Simulation summary

We ran HSE06 hybrid DFT on α-manganese monoselenide (remark: not the ground state) and found that its maximum spin magnetic moment on a single atom is 4.541 Bohr magnetons.
When Ca3VRuO7 [I4mm] is calculated with r2SCAN meta-GGA, the maximum spin magnetic moment on a single atom is 0.840 Bohr magnetons.
We ran r2SCAN meta-GGA on bismuth iron oxide (BiFeO3) [No. 161] (remark: not the ground state) and found that its maximum spin magnetic moment on a single atom is 3.862 Bohr magnetons. Experimentally, it has an ordered moment of 3.8 μB (for Fe, approximate).
We ran PBE0 on manganese(IV) oxide (MnO2) [No. 102] ([110] axis strained by +1%, remaining dimensions unchanged) and found that its maximum spin magnetic moment on a single atom is 2.546 Bohr magnetons. Experiment gives unstrained MnO2 (P42/mnm) an ordered moment of 2.34 μB (for Mn).
We ran r2SCAN meta-GGA on CsRb2CrO3 [P213] and found that its maximum spin magnetic moment on a single atom is 2.690 Bohr magnetons.
When CsCoNb2O7 [No. 26] is calculated with PBE+U, the maximum spin magnetic moment on a single atom is 3.000 Bohr magnetons.
We ran PBEsol+U on Ni3SO6 [No. 146] (alternating spin-up and spin-down (10-10) planes) and found that its maximum spin magnetic moment on a single atom is 1.771 Bohr magnetons.
We ran PBE+U on Sr2NiSi2O7 [P-421m] and found that its maximum spin magnetic moment on a single atom is 1.710 Bohr magnetons.
We ran r2SCAN meta-GGA on Gd2SiMoO8 [No. 82] and found that its maximum spin magnetic moment on a single atom is 6.753 Bohr magnetons.
When cupric selenate (CuSeO4) [No. 63] (+1.5% uniaxial deformation along [100]) is calculated with PBEsol+U, the maximum spin magnetic moment on a single atom is 0.738 Bohr magnetons. Experiment gives CuSeO4 (Pnma) an ordered moment of 0.9 μB (for Cu, give or take 0.1, at 7.2 K, by neutron diffraction, on a powder).
When rutile-type manganous fluoride (+3.6% (001) biaxial strain) is calculated with PBE+U (remark: not the ground state), the maximum spin magnetic moment on a single atom is 4.511 Bohr magnetons. When unstrained MnF2 (P42/mnm) is measured, the ordered moment is 5.12 μB (for Mn, neutron powder diffraction).
We ran DFT (PBE) on W6Co4Ni2C [No. 227] and found that its maximum spin magnetic moment on a single atom is 0.000 Bohr magnetons.
When Na2NiCl4 [I41/amd] (spins ferromagnetic) is calculated with r2SCAN meta-GGA, the maximum spin magnetic moment on a single atom is 1.563 Bohr magnetons.
We ran DFT (PBE) on Ti3V3Sn5 [No. 194] and found that its maximum spin magnetic moment on a single atom is 1.360 Bohr magnetons.
We ran HSE03 on RhPt3O8 [No. 10] and found that its maximum spin magnetic moment on a single atom is 0.402 Bohr magnetons.
When KCr2Ir2O8 [C2/m] is calculated with PBE+U, the maximum spin magnetic moment on a single atom is 2.910 Bohr magnetons.
We ran DFT (PBE) on TiCr6Sn6 [No. 65] and found that its maximum spin magnetic moment on a single atom is 2.150 Bohr magnetons.
When Mo6Co6C [Fd-3m] is calculated with DFT (PBE), the maximum spin magnetic moment on a single atom is 0.260 Bohr magnetons.
We ran DFT (PBE) on VBr3 [R-3] and found that its maximum spin magnetic moment on a single atom is 1.855 Bohr magnetons.
We ran DFT (PBEsol) on Ni4N [Pm-3m] and found that its maximum spin magnetic moment on a single atom is 0.640 Bohr magnetons.
When Gd12Co4GaAl [No. 71] is calculated with PBE+U, the maximum spin magnetic moment on a single atom is 7.040 Bohr magnetons.
When MgCoO2 [No. 31] (+1% (010) biaxial strain) is calculated with PBE+U, the maximum spin magnetic moment on a single atom is 2.665 Bohr magnetons.
We ran PBE+U on CsAlCrO4 [No. 44] and found that its maximum spin magnetic moment on a single atom is 1.900 Bohr magnetons.
We ran PBE+U on Zn2Mn3SbO8 [P63mc] and found that its maximum spin magnetic moment on a single atom is 4.410 Bohr magnetons.